Computed values

1. tetragonal HfZr$_{2}$TiO$_{8}$ [P$\bar{4}$2m], biaxial ε$_{∥}$ = +1%, (100) plane: r²SCAN (remark: without LO-TO splitting) highest phonon wavenumber at q = 0 (without LO–TO splitting) 738 cm^-1
2. rhombohedral Mg$_{2}$In$_{3}$AlO$_{8}$ [R$\bar{3}$m]: r²SCAN hole effective mass (harmonic mean over directions) 1.349 m_e
3. Ca8N2P2TeSe [Amm2]: r²SCAN average distance between Se and its 9 nearest neighbours 3.198 angstrom
4. 4H-SnS2 [P63mc], at 6 GPa: rev-vdW-DF2 (remark: without LO-TO splitting) highest phonon wavenumber at q = 0 (without LO–TO splitting) 362 cm^-1 [expt.: SnS2 (P-3m1) at ambient pressure: highest zone-centre phonon = 339 cm⁻¹ (single crystal, room-temperature far-infrared reflectivity)]